Calculated properties

Heusler Ni2MnIn by PBE+D3 -> average volume per atom 13.5 Å3/atom; vs experiment: volume 13.96 Å³/atom (diffraction)
Tl2CeP2S7 (P21/c) by RPBE (remark: it relaxed far from the starting structure) -> calculated direct band gap 0.32 eV
rock-salt CrN (Fm-3m) by HSE06+D3 -> lattice parameter along the a axis 4.107 angstrom; vs experiment: a = 4.14 Å (X-ray diffraction)
kyawthuite (BiSbO4) (C2/c) by HSE06+D3 -> average volume per atom 12.6 Å3/atom; vs experiment: volume 12.86 Å³/atom (293 K, diffraction)
rock-salt RbI (Fm-3m) by HSE (remark: without LO-TO splitting) -> highest Γ-point phonon frequency 67 cm⁻¹; vs experiment: RbI (Fm-3m): highest zone-centre phonon 76 cm⁻¹ (film, far-infrared transmission)
γ-AgI by r2SCAN+rVV10 -> average volume per atom 34.6 Å3/atom; vs experiment: volume 34.31 Å³/atom (diffraction)
rock-salt TiC (Fm-3m) by LDA -> lattice parameter along the a axis 4.261 angstrom; vs experiment: a = 4.326 Å
rock-salt RbBr (Fm-3m) by AM05 (remark: without LO-TO splitting) -> highest Γ-point phonon frequency 74 cm⁻¹; vs experiment: RbBr (Fm-3m): highest zone-centre phonon 88 cm⁻¹ (film, far-infrared transmission)
wurtzite CdSe (P63mc) by LDA -> lattice parameter along the a axis 4.249 angstrom, lattice constant c 6.939 angstrom; vs experiment: a = 6.05 Å
Ba2InSbSe5 (Cmc21) by rev-vdW-DF2 -> average volume per atom 30.0 Å3/atom; vs experiment: volume 29.56 Å³/atom (153 K, diffraction)
brannerite-type MgV2O6 by GGA-PBE (remark: it relaxed far from the starting structure) -> enthalpy of formation -2.46 eV atom⁻¹; vs experiment: formation enthalpy -526.19 kcal/mol, or -2.5353 eV/atom (298 K)
Ba3Ta2Se9 (P21/c), on the r2SCAN+rVV10 structure by G0W0 from r2SCAN, plus r2SCAN's shift by spin-orbit coupling -> calculated energy band gap 2.26 eV; vs experiment: band gap 1.6 eV (monoclinic Ba3TM2Se9 type, powder, 298 K, UV-vis diffuse reflectance)
La2O2Te (I4/mmm) by GGA-PBE -> lattice parameter along the a axis 4.138 angstrom, lattice constant c 13.211 angstrom; vs experiment: a = 4.113, c = 13.08 Å (diffraction)
antifluorite K2Te, r2SCAN+rVV10 optimized structure by HLE17 -> calculated energy band gap 3.34 eV
D022 VAl3 by RPBE -> magnetic moment 0.00 μB/atom
ZrSeS (P3m1) by revTPSS -> lattice parameter along the a axis 3.713 angstrom, lattice constant c 6.374 angstrom